Computed values

Formula & Space group & System & Method & Remark & V/N [A^3/atom] & experiment \\
\hline
Rb$_2$AgNiF$_6$ & Fm$\bar{3}$m & - & SevenNet-0 (machine-learned potential) & - & 16 & - \\
NbW$_2$AgAl$_5$ & C2 & (100) biaxial strain, ε = -0.5% & PBEsol & doubtful: it relaxed to a cell whose proportions differ from the given one's by over 8% & 16 & - \\
Ti2TaIr & P4/mmm & - & r²SCAN & - & 16 & - \\
Fe$_4$PtAl$_5$ & P4/mmm & - & MACE-MPA-0 (machine-learned potential) & - & 12 & - \\
Y$_2$S$_3$ & Fddd & (001) biaxial strain, ε = +1% & PBEsol & - & 25 & unstrained Y2S3 (P21/m): volume = 23.57 Å³/atom (293 K, diffraction) \\
MoAl5 & P321 & - & PET-MAD-S 1.6 (machine-learned potential) & - & 15 & volume = 15.45 Å³/atom (diffraction) \\
SrPtGe$_3$ & I4mm & (001) biaxial strain, ε = -3% & rev-vdW-DF2 & - & 21 & - \\
Cu$_5$Zn$_4$In & P4/mmm & -0.8% uniaxial strain parallel to [110] & MACE-MPA-0 (machine-learned potential) & - & 14 & - \\
Ti10Mn8FeCu & I4/mmm & - & r²SCAN & doubtful: the cells may be in different spin or electronic states, so their differences needn't come from the stated change & 13 & - \\
NbTa$_3$C$_2$ & C2/m & (001) biaxial strain, ε = +3% & PBEsol & - & 14 & - \\
ordered Bi$_{2}$Se$_{0.5}$S$_{0.5}$Te$_{2}$ & Pm, no. 6 & - & PET-OMAD-S+D3(BJ) (machine-learned potential) & - & 30 & - \\
Cu$_2$ZnIn$_2$Se$_5$ & Cm & - & r²SCAN & - & 24 & - \\
Mn$_3$Fe$_7$Ni$_2$Pd$_2$ & P4mm & - & SevenNet-l3i5 (machine-learned potential) & - & 12 & - \\
Mg$_2$Y$_3$ & P4/mmm & external pressure of 3 GPa & r²SCAN & - & 27 & - \\
TiB & Pnma & (010) biaxial strain, ε = -1.2% & r²SCAN & - & 10 & unstrained TiB (Pnma): volume = 10.67 Å³/atom (diffraction) \\
TaCu$_6$Al$_5$ & Cmmm & (001) biaxial strain, ε = +2.4% & PBEsol & - & 13 & - \\
Au2SnBi & P-6m2 & P-6m2 order with 50% unlike pairs & PET-OMat-S (machine-learned potential) & - & 25 & - \\
C$_{11}$H$_{24}$Cl$_6$Tl$_2$Te$_2$ & P$\bar{1}$ & - & r²SCAN+D3(BJ)-ATM & - & 14 & - \\
cubic perovskite SrNbO3 & Pm-3m & at 5 GPa & r²SCAN & - & 13 & SrNbO3 (Pnma) at ambient pressure: volume = 13.07 Å³/atom (diffraction) \\
TlNa$_{2}$PSe$_{4}$ & I$\bar{4}$2m & - & SevenNet-l3i5 (machine-learned potential) & - & 30 & - \\
AlSH & P$\bar{6}$m2 & - & PET-OMAD-S (machine-learned potential) & - & 11 & - \\
Ge$_3$Si$_4$C$_3$ & R3m & - & PBEsol & - & 15 & - \\
CaRh$_3$Ge$_2$ & P6/mmm & -1% uniaxial strain parallel to [0001] & OFR2 & - & 17 & - \\
AgAlZrTe4 & I-4 & - & r²SCAN & - & 35 & - \\
TeS2 & P212121 & - & rev-vdW-DF2 & - & 27 & - \\
Mg$_3$Cd$_3$Se$_2$Te$_4$ & P3m1 & - & r²SCAN & - & 32 & - \\
Mg$_4$Pd$_3$In & P4/mmm & -2.4% uniaxial strain parallel to [001] & PBEsol & - & 17 & - \\
gray As & R-3m & +1.5% uniaxial strain along [11-20] & HSE06+D3(BJ) & - & 20 & unstrained As (R-3m): volume = 21.30 Å³/atom (4 K, diffraction) \\
Hg3BiI3 & Pm & - & PET-MAD-S 1.6 (machine-learned potential) & - & 40 & - \\
Sr2CaRuO6 & I4/m & - & MACE-MPA-0 (machine-learned potential) & - & 14 & - \\
Ta$_6$FeAlGa & P$\bar{6}$ & +0.5% uniaxial strain parallel to [0001] & PET-MAD-S 1.6 (machine-learned potential) & - & 17 & - \\
IrSb & Fm-3m & - & TM & - & 19 & - \\